MgZn5S5Se [R3m], neutral S vacancy (site 4 of 5), 36-atom cell, from the pure elements by MACE-MPA-0 (machine-learned potential) => formation energy E_f 4.01 eV
HfTiTe2 [P-62m] by r2SCAN+rVV10+SOC => V/N 22.2 Å^3/atom
InAl2C [P6_3/mmc] by GGA-PBEsol => density of states N(E) averaged over approximately EF ± 0.4 eV 0.177 states/eV per atom
Zr4SnS8 [R-3m], neutral S(i) defect, 26-atom cell by HSE06 => density of states N(E) averaged over approximately EF ± 0.4 eV 0.325 states/eV per atom
Zr3RhCo2Ga3 (10-10) surface [P-62m], 12.0 Å film by GGA-PBEsol => density of states N(E) averaged over approximately EF ± 0.2 eV 0.724 states/eV per atom
TiMo3Se2Te6 [P3m1] by LDA (remark: doubtful: it includes the strain energy of another functional's geometry) => heat of formation -0.46 eV/atom
LiTlSe2 [I-42d] by HSE06 => calculated minimum direct energy gap 1.691 eV
Sc5Si3 [P63/mcm], In substituting for Sc (8-fold site), 1 in 30 by r²SCAN => unit-cell parameter a 7.900 Å, unit cell dimension c 5.813 Å, average nearest-neighbor distance at the 8-coordinate dopant site 2.886 Å, relative change in mean atomic volume -0.032 %
Ag2AlF5 [Immm] by GGA-PBEsol => V/N 12.8 Å^3/atom
Ga5P4Sb [I-4] by LDA => hole conductivity effective mass (directional harmonic mean) 0.163 m_e
In3Ga5As8 [Fmm2], Sn substituting for As (next to 4 Ga), 1 in 16 by r²SCAN => substitution energy E_sub 1.61 eV
Co5Pd3 (11-20) surface [P3m1], 3.9 Å film by r²SCAN => surface energy 2.04 J/m2
ZrNi6Si4 [P-6m2], Sn substituting for Si (6-fold site), 1 in 12 by r²SCAN => unit-cell parameter a 6.595 Å, unit cell dimension c 3.616 Å, average nearest-neighbor distance at the 6-coordinate dopant site 2.493 Å, relative change in mean atomic volume 2.569 %
Y2Pt9Ag [P4/mmm], neutral Y vacancy, 24-atom cell by HISS => density of states N(E) averaged over approximately EF ± 0.4 eV 0.638 states/eV per atom
ZrTiSn (10-10) surface [P-62m], 12.9 Å film by GGA-PBEsol => vacuum work function 3.87 eV
Sc3Ru2Al [P4/mmm] by r²SCAN => density of states N(E) averaged over approximately EF ± 0.2 eV 0.468 states/eV per atom
CoPtNi3Al3 [Amm2] by vdW-DF2 => calculated electronic band gap 0.00 eV
CdS [Pmmn], As substituting for S (site 1 of 2), 1 in 12 by HSE06 (remark: doubtful) => total spin moment per cell 0.500 Bohr magnetons, highest spin magnetic moment among all atomic sites 0.130 Bohr magnetons
Ca6Pd2Ge (10-10) surface [P-62m], 6.7 Å film by r²SCAN => surface energy 0.61 J/m2
Ta2Ru (001) surface [I4/mmm], 14.5 Å film by r2SCAN+SOC => surface energy 3.86 J/m2
Sr3Pd7Si2 [C2/m] by r2SCAN+SOC => density of states N(E) averaged over approximately EF ± 0.4 eV 0.376 states/eV per atom
Mn2CoSb [F-43m], (110) surface, 8.3 Å film by HSE03 => magnetic moment per atom 2.40 Bohr magnetons per atom
Sn4GeTe5 [I4], (100) surface, 19.7 Å film by HSE12 => valence band maximum below the vacuum level 4.57 eV
CaCuO2 (110) surface [Cmmm], 13.5 Å film by r²SCAN => calculated electronic band gap 0.00 eV [experimental value: bulk CaCuO2 (P4/mmm): band gap = 1.5 eV]
Ba2TbSbO6 [Fm-3m], Gd(Tb) defect, 1 in 4 by r²SCAN => total spin moment per cell 25 Bohr magnetons, highest spin magnetic moment among all atomic sites 6.830 Bohr magnetons
RhGe4 [P3_121] by r²SCAN => unit-cell parameter a 6.217 Å, unit cell dimension c 7.829 Å [experimental value: a = 6.191, c = 7.808 Å (290 K, X-ray diffraction)]
GaAl4N5 (100) surface [I-4], 3.5 Å film by HSE06 => calculated minimum direct energy gap 1.820 eV
MoMnAs, (110) film, about 8 Å thick (on the ordered crystal's own axes), with Fe for the outermost Mn by GGA-PBEsol => vacuum work function 4.56 eV
ZrIr (001) surface [Cmcm], 8.6 Å film by GGA-PBEsol => vacuum work function 4.24 eV
Ca2AuCu3Ge4 [P-4m2] by GGA-PBEsol => density of states N(E) averaged over approximately EF ± 0.4 eV 0.373 states/eV per atom
LuAgTe2 [P-421m], (100) surface, 13.7 Å film by HSE06 => calculated minimum direct energy gap 1.565 eV
Cs3Bi2Cl9 [P321], Sb substituting for Bi, 1 in 4 by r²SCAN (remark: doubtful) => substitution energy E_sub 0.50 eV